Calculated properties

Hf2S3Se (Pm), sheet, 2 layers
functional: MGGAC
direction-averaged hole mass m$_{h}$ (harmonic mean): 0.276 m₀

Hf$_{3}$Zr$_{2}$TiN$_{6}$ (No. 164), substitutional B impurity at the N site (site 3 of 3), 1-in-24 replacement
functional: HSE06
remark: doubtful: it includes the strain energy of another functional's geometry
substitution energy E$_{sub}$: 1.86 eV

Li2RhAl (F-43m)
functional: r²SCAN
V/N: 13.2 Å³/atom
measured: volume 13.57 Å³/atom (diffraction)

PtAl, (110) film, t ≈ 9 Å, outermost Al atoms replaced with Si
functional: optB88-vdW
electronic DOS in a window of about ±0.2 eV centered on the Fermi energy: 0.409 states/eV per atom

ScNb$_{2}$Si$_{2}$ (No. 127)
functional: BEEF-vdW
remark: doubtful: it includes the strain energy of another functional's geometry
formation energy per atom: -0.72 eV/atom

Pd$_{2}$PtGe$_{2}$(010) surface (No. 36), film thickness 20.4 Å
functional: PBEsol
electronic DOS in a window of about ±0.2 eV centered on the Fermi energy: 0.312 states/eV per atom

Hf2Ti2BiSb (I4mm), (100) surface, 7.9 Å film
functional: HISS
WF: 4.02 eV

Ir$_{2}$In$_{3}$(0001) surface (No. 164), film thickness 16.5 Å
functional: WC
electronic DOS in a window of about ±0.2 eV centered on the Fermi energy: 0.540 states/eV per atom

TaMoS$_{2}$Se$_{2}$ (No. 10), sheet, 3 layers thick
functional: N12
remark: doubtful
WF: 5.73 eV

CrTiCN(110) surface (No. 99), film thickness 10.4 Å
functional: PBEsol
remark: doubtful
magnetization M: 0.16 μB/atom

La6Sb2AsTe3 (P-1), neutral As-on-Sb antisite, 36-atom cell, from the pure elements
functional: PBEsol
formation enthalpy: -0.62 eV

AsSeCl (C2/m), sheet, 1 layer
functional: r2SCAN+D3(BJ)
formation energy per atom: -0.36 eV/atom

rhombohedral LaGaO$_{3}$
functional: HSE06
computed largest eigenvalue gap in the neighborhood of the Fermi level: 5.505 eV
computed energy separation between the highest filled and lowest empty states: 5.505 eV
measured: LaGaO3 (Pnma): band gap 4.4 eV

MgSn$_{4}$Se$_{5}$ (No. 12), substitutional Bi impurity at the Sn site (site 2 of 2), 1-in-12 replacement
functional: r2SCAN+rVV10
substitution energy E$_{sub}$: 0.76 eV

Mg$_{2}$YAs$_{2}$(0001) surface (No. 164), film thickness 13.7 Å
functional: PBEsol
electronic DOS in a window of about ±0.2 eV centered on the Fermi energy: 0.439 states/eV per atom

paratellurite (TeO$_{2}$), (101) face, film thickness 4.1 Å
functional: HSE06
electron affinity (EA): 3.32 eV